{"compound": "monoclinic Ag₂SiS₃", "space_group": "Cc, #9", "system": "-3% strain along the [010] axis, no transverse cell relaxation", "method": "PBEsol", "lowest optical phonon at the zone centre (negative if imaginary) [cm⁻¹]": 27.12, "mean electronic relative permittivity": 7.729, "long-wavelength refractive index (mean over directions)": 2.780}
{"compound": "trigonal Pt₂ZrS₄Te₂", "space_group": "P3m1, #156", "method": "rVV10", "bulk modulus [GPa]": 44}
{"compound": "δ′-dititanium nitride", "system": "-2% (100) biaxial strain", "method": "PET-OMAD-S (machine-learned potential)", "remark": "without LO-TO splitting", "highest zone-center phonon [cm-1]": 707}
{"compound": "AuCu", "space_group": "Pmma", "method": "r2SCAN", "density of states within about 0.2 eV of the Fermi level [states/eV per atom]": 0.268, "mean Fermi velocity [10⁵ m/s]": 10.86, "energy relative to the I41/amd structure [meV/atom]": -17.02}
{"compound": "AgGa2BiTe2", "space_group": "I-4m2", "method": "PBEsol", "lowest optical phonon at the zone centre (negative if imaginary) [cm⁻¹]": 29.93}
{"compound": "trigonal ZnH₂CdO₂Cl₂", "space_group": "P3m1, #156", "method": "HSE06", "formation energy [eV/atom]": -1.19}
{"compound": "rhombohedral ordered Bi₂Se₀.₅Te₂.₅", "space_group": "R3̄m, #166", "system": "+1.6% uniaxial strain parallel to [11̄00]", "method": "r²SCAN+rVV10", "mean transverse strain [%]": -0.542}
{"compound": "orthorhombic Ag₂HgGeS₂Te₂", "space_group": "Fmm2, #42", "method": "HSE06", "volume [Å³/atom]": 27.9}
{"compound": "cubic Fr₂KYCl₆", "space_group": "Fm3̄m, #225", "method": "LDA+SOC", "theoretical band gap [eV]": 4.87}
{"compound": "trigonal Be₃Zn₃S₅Se", "space_group": "P3m1, #156", "method": "r²SCAN+D3(BJ)", "mean electronic relative permittivity": 5.322, "long-wavelength refractive index (mean over directions)": 2.307, "birefringence (extraordinary less ordinary index)": 0.031}
{"compound": "tetragonal BeHgGeS₄", "space_group": "I4̄, #82", "method": "PBEsol", "elastic constant C13 [GPa]": 41.32, "elastic constant C33 [GPa]": 70.30, "elastic constant C44 [GPa]": 36.73, "Poisson's ratio (Hill average)": 0.275, "longitudinal speed of sound in a polycrystal [km/s]": 4.221, "transverse speed of sound in a polycrystal [km/s]": 2.351}
{"compound": "Nb3W2", "space_group": "R-3m", "method": "HSE06", "density of states within about 0.2 eV of the Fermi level [states/eV per atom]": 0.606}
{"compound": "orthorhombic SrCaIr₂Fe₂Si₄", "space_group": "C222, #21", "method": "r2SCAN", "density of states within about 0.2 eV of the Fermi level [states/eV per atom]": 0.591}
{"compound": "CaCu5-type SrPt₅", "method": "vdW-DF-cx", "volume [Å³/atom]": 18.5, "expt.": "volume = 18.35 Å³/atom (diffraction)"}
{"compound": "trigonal BaLaNi₂Bi₂", "space_group": "P3̄m1, #164", "method": "HISS", "density of states within about 0.2 eV of the Fermi level [states/eV per atom]": 0.273}
{"compound": "orthorhombic ScTiW", "space_group": "Imma, #74", "method": "SCAN", "density of states within about 0.2 eV of the Fermi level [states/eV per atom]": 1.942}